First-principles data

Within AM05, intermetallic ThRu2Sn2 (I4/mmm, no. 139) is found to have a formation energy from the elements of -0.30 eV/atom.

Within HSE, a 2D sheet of iron telluride (FeTe) (in the FeSe lattice) (remark: doubtful: this k-mesh is coarse for a metal) is found to have a work function φ of 4.89 eV.

Within r²SCAN, TiAl2 (Cmmm) (+5.4% shear strain between [010] and [100]) is found to have a ⟨dNN⟩ of 2.667 angstrom, a minimum first-shell coordination distance d_min of Al of 2.639 angstrom and a longest Al–X distance (X = first-shell neighbor) of 2.932 angstrom.

Within r²SCAN, MgCdSnGeO6 (R3) (+1% uniaxial strain along [1-100]) is found to have a conduction-band effective mass of 0.26 m0.

AsTaO4 (Cmmm, no. 65) was studied in GGA-PBE, where its mean atomic volume equals 12.4 Å³/atom.

Within r²SCAN, calcium cobalt oxide (CaCo2O4) (Pnma, no. 62) is found to have a longest Ca–X distance (X = first-shell neighbor) of 2.425 angstrom.

Within GGA-PBE, intermetallic SrIn2Ag (P4/mmm, no. 123) (under uniaxial strain of +1.5% in the [100] direction) is found to have a density of states within about 0.2 eV of the Fermi energy of 0.373 states/eV per atom, an avg. Fermi velocity vF of 6.759 10⁵ m/s and a longitudinal stress in uniaxial tension (+) or compression (−) of 0.628 GPa.

Within MACE-MPA-0+D3(BJ) (machine-learned potential), SbI3Cl8 (P-1, no. 2) (+1% [100] uniaxial strain, lateral dimensions fixed) is found to have a strain energy per atom of 0.177 meV per atom and a longitudinal stress in uniaxial tension (+) or compression (−) of 0.167 GPa.

potassium rubidium tin iodide (KRbSn2I6) (P4/mmm, no. 123) was studied in PBE+D3(BJ) (remark: doubtful: the gap is so narrow that the bands may be crossed or inverted), where its computed direct band gap equals 0.067 eV.

HfWCSi (R3m, no. 160) ((0001) in-plane biaxial strain of +0.8%) was studied in r2SCAN+rVV10, where its computed band gap equals 0.00 eV.

A sheet of ZrSe2 was studied in GGA-PBE, where its ionization potential (IP) equals 5.74 eV.

Within GGA-PBEsol, MnFeB2 (P21/m) (+1% biaxial strain in the (001) plane) is found to have a magnetization M of 0.76 Bohr magnetons per atom. In the lab, unstrained MnFeB2 (alloy, Pnma) shows a saturation moment per atom of 0.6816 μB (magnetometry).

Within SevenNet-l3i5 (machine-learned potential), scandium gallium nitride (Sc2GaN3) (P-3m1, no. 164) (in the Sc2InN3 lattice) is found to have a VRH shear modulus G of 40.46 GPa, an isotropic Young's modulus in the Voigt–Reuss–Hill (VRH) scheme of 110.7 GPa, an elastic constant C11 of 270.1 GPa, an elastic constant C12 of 99.20 GPa, an elastic constant C13 of 51.45 GPa and an elastic constant C33 of 312.6 GPa.

Within GGA-PBE, intermetallic Mg5In (P-62m, no. 189) ((0001) in-plane biaxial strain of +0.8%) is found to have an a of 5.601 angstrom, a c of 5.116 angstrom, a density ρ of 2.824 g/cm3, a ⟨dNN⟩ of 3.167 angstrom, a minimum first-shell coordination distance d_min of In of 3.167 angstrom and a longest In–X distance (X = first-shell neighbor) of 3.234 angstrom.

In4PAs2Sb (Cm, no. 8) was studied in GGA-PBE, where its density ρ equals 5.200 g/cm3, its ⟨dNN⟩ equals 2.652 angstrom, its a equals 14.64 angstrom, its lattice constant b equals 4.414 angstrom, its c equals 7.647 angstrom and its cell angle beta (conventional cell) equals 100.0 °.

Within r²SCAN, cubic perovskite CsCdF3 (Pm-3m, no. 221) is found to have a conduction-band effective mass of 0.42 m0.